Computed values

Task: estimate the r2SCAN result for geikielite (MgTiO3).
Answer: bulk modulus 179 GPa
Experiment gives it a bulk modulus of 161 GPa (single crystal, high-pressure single-crystal X-ray diffraction).

Q: What does MACE-MPA-0 (machine-learned potential) give for Li6O2ClBr in P4/mmm?
A: The bulk modulus is 57 GPa.

Task: estimate the PBEsol result for NiCuAl2 in P4/mmm.
Answer: bulk modulus 152 GPa

Task: estimate the MACE-MPA-0 (machine-learned potential) result for tetragonal LaAuTi2O6 in P4/mmm.
Answer: bulk modulus 196 GPa

Task: estimate the MACE-MPA-0 (machine-learned potential) result for monoclinic TiInN2 in C2/m.
Answer: bulk modulus 187 GPa

Task: estimate the EAM (force field) result for orthorhombic Ti3MoAl8 in Amm2.
Answer: bulk modulus 57 GPa

Q: What does PET-OMat-S (machine-learned potential) give for tetragonal MnPdNi6 in P4/mmm?
A: The bulk modulus is 178 GPa.

Task: estimate the SevenNet-l3i5 (machine-learned potential) result for cubic PtSn in Pm-3m.
Answer: bulk modulus 116 GPa